{"formula": "cubic MgGa2Se4 (magnesium gallium selenide)", "sg": "Fd-3m, #227", "expt.": "MgGa2Se4 (defect chalcopyrite-like, tetragonal, I-4): band gap = 2.96 eV (powder, 300 K, UV-Vis-NIR diffuse reflectance)", "xc": "AM05", "theoretical Eg (direct) [eV]": 0.845}
{"formula": "tetragonal lead titanium oxide", "sg": "P4mm, #99", "case": "-1% [100] uniaxial strain", "xc": "GW (G₀W₀@PBEsol)", "theoretical Eg (direct) [eV]": 3.797}
{"formula": "monoclinic BiSBr (bismuth thiobromide)", "sg": "P21/m, #11", "case": "+1.6% (100) biaxial strain, out-of-plane dimension fixed", "expt.": "BiSBr (Pnma): smallest direct gap = 2.03 eV (film, photothermal deflection spectroscopy)", "xc": "evGW@r²SCAN", "theoretical Eg (direct) [eV]": 3.181}
{"formula": "orthorhombic HgZnSSe", "sg": "Pmm2, #25", "xc": "r2SCAN", "theoretical Eg (direct) [eV]": 0.508}
{"formula": "trigonal Al4PAs3", "sg": "P3m1, #156", "case": "in the Ga4PAs3 lattice", "xc": "HISS", "theoretical Eg (direct) [eV]": 3.035}
{"formula": "defect chalcopyrite cadmium indium telluride", "case": "at 1 GPa", "expt.": "CdIn2Te4 (I-4) at ambient pressure: smallest direct gap = 1.25 eV", "xc": "r2SCAN", "theoretical Eg (direct) [eV]": 1.383}
{"formula": "tI16-B2CO", "xc": "HSE06", "theoretical Eg (direct) [eV]": 4.954}
{"formula": "cubic Kr (krypton)", "sg": "Pm-3n, #223", "case": "at 3 GPa", "expt.": "Kr (Fm-3m) at ambient pressure: band gap = 11.59 eV", "xc": "HSE06+D3", "theoretical Eg (direct) [eV]": 8.461}
{"formula": "tetragonal LiKSO4", "sg": "I-4, #82", "xc": "DD-RSH-CAM", "theoretical Eg (direct) [eV]": 10.86}
{"formula": "orthorhombic magnesium cadmium telluride (MgCd5Te6)", "sg": "C222, #21", "xc": "r²SCAN+D3(BJ)", "theoretical Eg (direct) [eV]": 1.526}
{"formula": "monoclinic sodium indium gallium iodide (NaIn2GaI4)", "sg": "P2/m, #10", "xc": "OFR2", "theoretical Eg (direct) [eV]": 1.268}
{"formula": "rock-salt SrS", "sg": "Fm-3m", "expt.": "smallest direct gap = 4.83 eV (NaCl type, single crystal, 2 K, direct gap at X point)", "xc": "HSE06", "theoretical Eg (direct) [eV]": 3.992}
{"formula": "tetragonal silver zinc lead oxide (Ag2ZnPbO4)", "sg": "I-4, #82", "xc": "HSE06", "theoretical Eg (direct) [eV]": 0.326}
{"formula": "rhombohedral magnesium zinc selenide (MgZnSe2)", "sg": "R-3m, #166", "xc": "r2SCAN", "theoretical Eg (direct) [eV]": 1.184}
{"formula": "hexagonal BaMgOPo", "sg": "P63mc, #186", "case": "ε_biax = +2% in the (0001) plane", "xc": "HISS+SOC", "theoretical Eg (direct) [eV]": 2.147, "strain energy [meV per atom]": 5.995, "average in-plane stress (tensile positive) [GPa]": 1.650}
{"formula": "rhombohedral scandium indium aluminum nitride (Sc3In2Al2N7)", "sg": "R-3m, #166", "xc": "PBEsol", "theoretical Eg (direct) [eV]": 1.131}
{"formula": "rhombohedral calcium cadmium tungsten oxide (Ca2CdWO6)", "sg": "R3, #146", "xc": "HSE06", "theoretical Eg (direct) [eV]": 4.810, "GH [GPa]": 44.51, "Hill Young's modulus EH [GPa]": 117.8, "stiffness matrix element C11 [GPa]": 215.3, "stiffness matrix element C12 [GPa]": 110.0, "stiffness matrix element C13 [GPa]": 65.08}
{"formula": "monoclinic strontium hafnium tin oxide (Sr2HfSnO6)", "sg": "C2/m, #12", "xc": "PBEsol", "theoretical Eg (direct) [eV]": 4.217}
{"formula": "monoclinic hafnium dioxide", "case": "at 6 GPa", "expt.": "HfO2 (monoclinic, P21/c) at ambient pressure: smallest direct gap = 5.61 eV (powder, 300 K, diffuse reflectance)", "xc": "HSE06", "theoretical Eg (direct) [eV]": 5.882}
{"formula": "orthorhombic rubidium lithium bismuth antimonide (Rb4Li2BiSb)", "sg": "Amm2, #38", "case": "[001] axis strained by +3%, remaining dimensions unchanged", "xc": "rev-vdW-DF2", "theoretical Eg (direct) [eV]": 0.552}
{"formula": "rhombohedral Ca2AsPS6", "sg": "R3, #146", "case": "+1% (0001) biaxial strain, out-of-plane dimension fixed", "xc": "HSE06+D3", "theoretical Eg (direct) [eV]": 3.546, "strain energy [meV per atom]": 1.025, "average in-plane stress (tensile positive) [GPa]": 0.789}
{"formula": "tetragonal GaAl2P2As", "sg": "I-4m2, #119", "case": "ε_biax = +4.5% in the (001) plane", "xc": "HSE06", "theoretical Eg (direct) [eV]": 1.780}
{"formula": "monoclinic ZnAsS3", "sg": "C2/m, #12", "case": "ε_biax = +1.5% in the (001) plane", "xc": "HSE06+D3", "theoretical Eg (direct) [eV]": 2.878, "strain energy [meV per atom]": 3.675, "average in-plane stress (tensile positive) [GPa]": 2.027}
{"formula": "Rb2AgInCl6 double perovskite", "xc": "DD-r²SCANH", "theoretical Eg (direct) [eV]": 3.933}
{"formula": "hexagonal YHBrI", "sg": "P63mc, #186", "case": "at 2 GPa", "xc": "HSE06+D3", "theoretical Eg (direct) [eV]": 4.233}
{"formula": "trigonal lithium thallium sulfide (LiTlS)", "sg": "P3m1, #156", "xc": "N12-SX", "theoretical Eg (direct) [eV]": 2.706}
{"formula": "Li2PtO3", "sg": "C2/m", "case": "at 10 GPa", "expt.": "Li2PtO3 (C2/m) at ambient pressure: band gap = 2.3 eV (UV-visible reflectance)", "xc": "HSEsol", "theoretical Eg (direct) [eV]": 3.860}
{"formula": "orthorhombic Mg2SiO4 (dimagnesium silicate)", "sg": "Cmc21, #36", "case": "at 10 GPa", "expt.": "Mg2SiO4 (forsterite, Pnma) at ambient pressure: band gap = 8.8 eV", "xc": "PBE0", "theoretical Eg (direct) [eV]": 8.091}
{"formula": "SrPtH2", "sg": "R-3m", "case": "on the lattice of BaPtH2", "xc": "HSE06", "theoretical Eg (direct) [eV]": 2.201}
{"formula": "trigonal K2GeH6", "sg": "P-3m1, #164", "xc": "HSE06", "theoretical Eg (direct) [eV]": 1.934}
{"formula": "KTe", "sg": "P63/mmc", "xc": "HSE06", "theoretical Eg (direct) [eV]": 1.503}
{"formula": "orthorhombic YVO4 (yttrium vanadate)", "sg": "Cmcm, #63", "expt.": "YVO4 (I41/amd): band gap = 3.8 eV", "xc": "r2SCAN", "theoretical Eg (direct) [eV]": 3.707}